Calculated properties

| Crystal | Symmetry | System | Theory | Remark | Result | observed |
|---|---|---|---|---|---|---|
| Ta2V2C3Si | R3m | - | LDA | - | formation energy -0.5 eV/atom | - |
| CaCuP | P6_3/mmc, hexagonal | -3% strain applied along the [0001] axis | LDA | - | density of states within about 0.2 eV of the Fermi level 0.126 states/eV per atom | - |
| Ga4P2AsSb | Pmm2, orthorhombic | (100) in-plane biaxial strain of +2% | LDA | - | theoretical band gap 0.0 eV | - |
| GeSi3 | R3m | +1% biaxial strain in the (0001) plane | r2SCAN | without LO-TO splitting | highest zone-center phonon 489 cm-1 | Si0.75Ge0.25 (diamond-type random alloy, Fd-3m): highest zone-centre phonon 502 cm⁻¹ (film, 300 K, Raman scattering) |
| TaSiCSn | Pmm2, orthorhombic | - | PBEsol | - | formation energy 0.5 eV/atom | - |
| ZnSnGe2O7 | C2, monoclinic | - | LDA | - | formation energy -1.9 eV/atom | - |
| matlockite-type CaFI | - | - | PBEsol | - | shear modulus (Hill average) 15.04 GPa; Young's modulus (Hill average) 36.44 GPa; elastic constant C11 79.59 GPa; elastic constant C12 12.15 GPa; elastic constant C13 9.27 GPa | - |
| ordered Ge0.25Si0.75O2 | C2, monoclinic | (001) in-plane biaxial strain of -0.5% | PBEsol | - | hole mass (harmonic mean over directions) 2.332 m_e | - |
| B2NP | P3m1, trigonal | - | PET-MAD-S 1.6 (machine-learned potential) | - | bulk modulus 225 GPa | - |
| La2ZnVO6 | P4/mmm, tetragonal | - | MACE-MPA-0 (machine-learned potential) | without LO-TO splitting | highest zone-center phonon 645 cm-1 | - |
| BiSb3S3Te3 | - | sheet, +3% biaxial strain in its plane | PBE | - | energy relative to the unstrained cell 10.14 meV/atom; mean in-plane stress, positive in tension 1.780 N/m | - |
| NbW2MoSi8 | P2/m, monoclinic | (010) in-plane biaxial strain of +0.75% | PET-MAD-S 1.6 (machine-learned potential) | - | volume 14 Å³/atom | - |
| hafnium diselenide | Pa-3, cubic | - | rev-vdW-DF2 | - | bulk modulus 92 GPa | - |
| GaB2N2P | P3m1, trigonal | - | PET-OMat-S (machine-learned potential) | without LO-TO splitting | highest zone-center phonon 1079 cm-1 | - |
| CsNaPb2I6 | P4/mmm, tetragonal | - | PBE | - | hole mass (harmonic mean over directions) 0.122 m_e | - |
| Na2H2AsCl | Pm, monoclinic | - | PET-OMat-S (machine-learned potential) | - | formation energy -0.6 eV/atom | - |
| indium(III) arsenide | - | [001]–[110] shear strain: +1.8% | PBE+D3 | - | energy relative to the unstrained cell 0.912 meV/atom; shear stress 0.580 GPa | - |
| InAl2P2As | P3m1, trigonal | - | LDA | - | lowest optical phonon at the zone centre (negative if imaginary) 56.05 cm⁻¹ | - |
| LiScCoH5 | P4/nmm, tetragonal | (001) in-plane biaxial strain of +3% | HSE06 | doubtful: the step to a band edge, which was taken from another method's bands, may not hold here | theoretical smallest direct gap 1.207 eV | - |
| KNi2PBr | I4mm, tetragonal | at p = 2 GPa | PBE | - | volume 20 Å³/atom | - |
| SnSi3 | P3m1 | on the lattice of GeSi3 | r2SCAN | - | density of states within about 0.2 eV of the Fermi level 0.062 states/eV per atom | - |
| GaAlPSb | Pmm2, orthorhombic | - | PET-OMat-S+D3(BJ) (machine-learned potential) | - | bulk modulus 65 GPa | - |
| wurtzite MgSe | P63mc | - | PBEsol | - | formation energy -1.2 eV/atom | MgSe (NaCl type (B1), Fm-3m): formation enthalpy -272 kJ/mol, or -1.41 eV/atom (298 K) |
| LaSbAl2O6 | I-42m, tetragonal | - | SevenNet-l3i5 (machine-learned potential) | without LO-TO splitting | highest zone-center phonon 715 cm-1 | - |